{"formula": "cubic strontium titanate", "xc": "DFT-r2SCAN", "mean electron mass [electron masses]": 0.69, "measured": "electron mass 1.5 mₑ (a cyclotron mass, at a low temperature, by quantum oscillations, on electron-doped single crystals)"}
{"formula": "β-tellurium monoiodide", "xc": "DFT-HSE06", "calculated least direct gap [eV]": 1.49, "measured": "TeI (α, P-1): band gap 1.3 eV (single crystal, electrical conductivity vs temperature)"}
{"formula": "trigonal thallium aluminum molybdate (TlAlMo2O8)", "sg": "P-3m1, trigonal", "xc": "DFT-r2SCAN", "density [g/cm³]": 4.63, "energy above competing phases [meV/atom]": -13, "cohesive energy [eV/atom]": 5.56}
{"formula": "trigonal Ba3Cu2Te", "sg": "P3m1, trigonal", "xc": "DFT-r2SCAN", "net moment [μB per atom]": 0.0}
{"formula": "tetragonal Ru3Be", "sg": "P4/mmm, tetragonal", "xc": "DFT-r2SCAN", "net moment [μB per atom]": 0.0}
{"formula": "monoclinic TlAgHfTe3", "sg": "P2_1/m, monoclinic", "xc": "DFT-PBEsol", "net moment [μB per atom]": 0.0}
{"formula": "tetragonal BaPt3P", "sg": "P4mm, tetragonal", "xc": "DFT-r2SCAN", "net moment [μB per atom]": 0.0}
{"formula": "NiCo3O6", "sg": "R3", "xc": "r2SCAN+U", "energy of formation [eV per atom]": -1.1}
{"formula": "cubic Ca3Ir4Si4", "sg": "I-43m, cubic", "xc": "DFT-r2SCAN", "density [g/cm³]": 8.14, "energy above competing phases [meV/atom]": -11, "cohesive energy [eV/atom]": 5.82, "states at Fermi level [per eV per atom]": 0.46}
{"formula": "VO", "sg": "Pmmn", "xc": "derived from harmonic phonons (r2SCAN, with PBE+U's Born charges)", "harmonic heat capacity per volume at 298 K by r2SCAN [MJ/(m³·K)]": 3.35}
{"formula": "ThCr2Si2-type BaRu2As2", "sg": "I4/mmm", "xc": "DFT-PBEsol", "resistivity at 300 K of a square wire 8 nm wide [μΩ cm]": 53.5}
{"formula": "orthorhombic MgTa2O3N2", "sg": "Cmcm, orthorhombic", "xc": "DFT-HSE06", "calculated least direct gap [eV]": 3.32}
{"formula": "triclinic La6PtBr10", "sg": "P-1, triclinic", "xc": "DFT-HSE06", "calculated least direct gap [eV]": 0.69}
{"formula": "cubic CaMgOsH6", "sg": "F-43m, cubic", "xc": "r2SCAN, of the electrons alone, at long wavelengths", "refractive index": 2.136, "birefringence": 0.000}
{"formula": "triclinic antimony thiophosphate (SbPS4)", "sg": "P-1, triclinic", "xc": "r2SCAN+D4", "volume [Å³ per atom]": 24}
{"formula": "BaTaNbO6", "sg": "P2/m", "xc": "DFT-r2SCAN", "energy of formation [eV per atom]": -3.2}
{"formula": "monoclinic Rb2GeTe2S", "sg": "C2/m, monoclinic", "xc": "r2SCAN+rVV10", "density [g/cm³]": 3.94, "energy above competing phases [meV/atom]": 19, "cohesive energy [eV/atom]": 3.17}
{"formula": "tetragonal PaIr2B2C", "sg": "I4/mmm, tetragonal", "xc": "DFT-r2SCAN", "volume [Å³ per atom]": 12}
{"formula": "cubic MgPd2Al", "sg": "Fm-3m, cubic", "xc": "DFT-PBEsol", "resistivity at 300 K of a square wire 8 nm wide [μΩ cm]": 15.1}
{"formula": "tetragonal Na4Cd2As2O", "sg": "I4/mmm, tetragonal", "xc": "DFT-HSE06", "calculated band gap [eV]": 0.7}
{"formula": "tetragonal HfW2N", "sg": "I4/mmm, tetragonal", "case": "wavelength: 633, thickness: 10", "xc": "r2SCAN, from the optical spectrum", "plasma energy of the free electrons [eV]": 3.78}
{"formula": "Dion–Jacobson layered perovskite CsBiNb2O7", "xc": "HSE06, of the electrons alone, at long wavelengths", "birefringence": 0.145, "refractive index": 2.041}
{"formula": "tetragonal AgAlSiTe4", "sg": "I-4, tetragonal", "xc": "DFT-HSE06", "calculated band gap [eV]": 1.8}
{"formula": "triclinic Hg3Sb2F12", "sg": "P-1, triclinic", "xc": "r2SCAN+D4", "volume [Å³ per atom]": 18}
{"formula": "tetragonal Ba2Mn2SbAsF2", "sg": "P4/nmm, tetragonal", "xc": "DFT-r2SCAN", "density-of-states mass of the electrons [mₑ]": 4.15, "electron mass in the lightest direction [mₑ]": 1.91, "electrons' distance to the next band at their edge [eV]": 0.00, "density-of-states mass of the holes [mₑ]": 2.25, "hole mass in the lightest direction [mₑ]": 0.38, "holes' distance to the next band at their edge [eV]": 0.00}
{"formula": "tetragonal NaIrSn4", "sg": "I4/mcm, tetragonal", "xc": "DFT-r2SCAN", "volume [Å³ per atom]": 25}
{"formula": "CsCl-type YbZn", "xc": "PBEsol, Reuss's bound at 300 K", "Reuss bulk modulus at 300 K by PBEsol [GPa]": 47}
{"formula": "LiCoTiO4", "sg": "Imma", "xc": "r2SCAN+rVV10", "net moment [μB per atom]": 0.0}
{"formula": "monoclinic Cd3AsBr3", "sg": "Pm, monoclinic", "xc": "r2SCAN+rVV10", "density [g/cm³]": 4.92, "energy above competing phases [meV/atom]": 51, "cohesive energy [eV/atom]": 2.32}
{"formula": "hexagonal Y2SiI", "sg": "P6_3/mmc, hexagonal", "case": "pair: I Si", "xc": "a learned potential", "cost of the cheapest exchange of two atoms by a learned potential [eV]": 1.88, "height of the lowest other order in a small cell by a learned potential [meV per atom]": 239}
{"formula": "tetragonal BaCu2O2", "sg": "I4_1/amd, tetragonal", "xc": "DFT-r2SCAN", "share of the heat-carrying phonons' scattering that is by four-phonon collisions at 300 K by the Boltzmann equation in r2SCAN [%]": 15}
{"formula": "monoclinic lead thiocyanate (Pb(SCN)2)", "sg": "C2/c, monoclinic", "xc": "DFT-r2SCAN", "electronic permittivity": 4.97, "lowest optical vibration at Γ [cm⁻¹]": 31, "highest vibration at Γ, with the longitudinal shift [cm⁻¹]": 2107}